Computed values

We ran DFT-PBEsol on Fe₂RuNi₂Cu (C2) and found that its V/N is 11.2 A^3/atom.

When orthorhombic AgCNS (Pnnm) is calculated with PET-MAD-S 1.6 (machine-learned potential), the V/N is 20.2 A^3/atom. Experiment gives AgCNS (Pnnm) a volume of 20.16 Å³/atom (diffraction).

When HfTi₂GeO₈ (Immm) is calculated with DFT (r2SCAN), the V/N is 10.7 A^3/atom.

We ran vdW-DF on fluorite-type HgF₂ and found that its V/N is 15.6 A^3/atom. In experiments on HgF2 (Fm-3m), the volume is 14.17 Å³/atom (diffraction).

When Ca₂MgNi₂O₆ (Amm2) is calculated with DFT-PBEsol, the V/N is 11.0 A^3/atom.

We ran PET-MAD-S 1.6 (machine-learned potential) on MoIr₅RhGa (Pmmm) and found that its V/N is 14.2 A^3/atom.

We ran MACE-MPA-0 (machine-learned potential) on AuBe5-type UNi₅ and found that its V/N is 13.0 A^3/atom.

We ran HISS on cubic BaTiO₃ and found that its V/N is 12.4 A^3/atom. As measured, it has a volume of 12.86 Å³/atom (diffraction).

We ran hybrid DFT (HSE06) on CsBiSTe (R3m) and found that its V/N is 35.5 A^3/atom.

When SrRuSb2 (P4/nmm) is calculated with r2SCAN+D3(BJ)-ATM, the V/N is 26.2 A^3/atom.

We ran r2SCAN+D3(BJ)-ATM on La4PSe2S (I4/mmm) and found that its V/N is 27.3 A^3/atom.

We ran DFT (r2SCAN) on TaNb₂Si₂ (P4/mbm) and found that its V/N is 15.8 A^3/atom.

We ran r2SCAN+D3(BJ) on NbSe₂IBr (P1̄) and found that its V/N is 28.0 A^3/atom.

When Fe₃Al₂Ge (P6₃/mmc) is calculated with SevenNet-0 (machine-learned potential), the V/N is 13.0 A^3/atom.

We ran r2SCAN+rVV10 on InAl₂NAs₂ (P3m1) and found that its V/N is 20.0 A^3/atom.

We ran DFT-PBEsol on In₃Te₂ (C2/m) and found that its V/N is 29.7 A^3/atom.

When Sr₃As₂P (P6̄2m) is calculated with MACE-MPA-0 (machine-learned potential), the V/N is 30.0 A^3/atom.

We ran DFT-PBEsol on Y₆PbGe₃Si₄ (P1) and found that its V/N is 21.4 A^3/atom.

When zinc-blende CdSe (F-43m) is calculated with PET-MAD-S 1.6 (machine-learned potential), the V/N is 28.9 A^3/atom. In the lab, CdSe (P63mc) shows a volume of 28.05 Å³/atom (diffraction).

We ran hybrid DFT (HSE06) on Zr4Fe2Pt2Sb3As (C2) and found that its V/N is 19.3 A^3/atom.

When ZrPS (P4/nmm) is calculated with MACE-MPA-0 (machine-learned potential), the V/N is 16.6 A^3/atom.

When PdPt3Ni4Sn8 (I4mm) is calculated with PET-OMat-S (machine-learned potential), the V/N is 18.5 A^3/atom.

We ran DFT-PBEsol on KInSbH (R3m) and found that its V/N is 28.1 A^3/atom.

We ran DFT (r2SCAN) on AuCu₄MgZn₃ (Fmm2) and found that its V/N is 13.6 A^3/atom.

We ran hybrid DFT (HSE06) on Mg2ZnO3 (Cmmm) and found that its V/N is 9.4 A^3/atom.

When Hf₄Zn₂In₅ (P2/m) is calculated with r2SCAN+SOC, the V/N is 20.3 A^3/atom.

When NiAgCuAl4 (Pm) is calculated with hybrid DFT (HSE06), the V/N is 14.5 A^3/atom.

We ran DFT (r2SCAN) on ordered Mg₀.₇₅Zn₀.₁₂₅Hg₀.₁₂₅Se₀.₇₅Te₀.₂₅ (Cm) and found that its V/N is 27.8 A^3/atom.

When SrYMg₄Pt₂ (Pm) is calculated with DFT-PBEsol, the V/N is 22.5 A^3/atom.

We ran DFT (r2SCAN) on LaRhGe (I4₁md) and found that its V/N is 22.6 A^3/atom.

When CsNa2AgO2 (Fmmm) is calculated with DFT-PBEsol (remark: doubtful: it relaxed to a cell whose proportions differ from the given one's by over 8%), the V/N is 18.8 A^3/atom.

When ordered ZrTa₀.₅Nb₀.₅Ni₂Ge₄ (I4mm) is calculated with PET-OMat-S (machine-learned potential), the V/N is 15.7 A^3/atom.